Calculated properties

Au2HgSiS3Se (space group Cm); r2SCAN; mean atomic volume: 23.9 Å³/atom
Ca2PdAu (space group Fm-3m), +0.5% biaxial strain in the (110) plane; WC; density of electronic states g(E) within roughly 0.2 eV on either side of the Fermi level: 0.464 states/eV per atom; mean carrier speed at the Fermi energy: 6.874 10⁵ m/s
NbCo5 (space group F-43m), at 6 GPa; optB86b-vdW; net spin moment: 0.82 μB per atom
Sc3In2N5 (space group Immm); PET-OMAD-S (machine-learned potential); Hill-averaged shear modulus GH: 113.6 GPa; VRH Young's modulus: 283.9 GPa; ν (Hill average): 0.249; speed of sound (longitudinal, polycrystalline): 7.433 km/s; isotropic aggregate VS: 4.294 km/s; Debye characteristic temperature from elastic data: 624.9 K
Mo2Ag2Cu (space group I4mm); PBEsol (remark: without LO-TO splitting); highest-frequency Γ mode without LO–TO splitting: 228 cm⁻¹
MgCd2Zn2Te5 (space group R3m); PBEsol; electron effective mass: 0.09 m0
Mo3Rh (space group Fm-3m); HSE06 (remark: without LO-TO splitting); highest-frequency Γ mode without LO–TO splitting: 191 cm⁻¹
MgO (magnesia) (space group R3m); PBEsol; mean atomic volume: 11.9 Å³/atom [measured: MgO (Fm-3m): volume = 9.35 Å³/atom (300 K, diffraction)]